1. NaAu2Sb (Fm-3m): SevenNet-l3i5 (machine-learned potential) compression modulus 59 GPa
2. MoIrCo2 (P4/mmm): DFT (PBEsol) compression modulus 311 GPa
3. Ca2MoWO8 (I-4): DFT (PBE) compression modulus 73 GPa
4. RuCuTi2 (P4/mmm): DFT (PBEsol) compression modulus 181 GPa
5. B2 HfRu: PET-OMAD-S (machine-learned potential) compression modulus 196 GPa
6. BaAlGa (P-6m2): DFT (PBE) compression modulus 36 GPa
7. Al4SbP3 (P-43m): DFT (PBEsol) compression modulus 76 GPa
8. W7Ta (P-4m2): DFT (PBEsol) compression modulus 304 GPa
9. AlGaP2 (P-4m2): PET-OMAD-S (machine-learned potential) compression modulus 81 GPa
10. xenotime YPO4 (I4_1/amd): PET-OMAD-S (machine-learned potential) compression modulus 143 GPa [lab value: bulk modulus 132 GPa (zircon, ultrasound)]
11. In3P2Sb (Imm2): DFT (PBEsol) compression modulus 57 GPa
12. Y3Mg2Tl (P-3m1): PET-OMAD-S (machine-learned potential) compression modulus 47 GPa
13. cubic K2SiF6 (Fm-3m): DFT (PBEsol) compression modulus 23 GPa
14. SnCdSe2 (R-3m): PET-OMAD-S (machine-learned potential) compression modulus 59 GPa
15. TaV3 (Fm-3m): PET-OMAD-S (machine-learned potential) compression modulus 165 GPa
16. CuRh3 (Pm-3m): DFT (PBEsol) compression modulus 255 GPa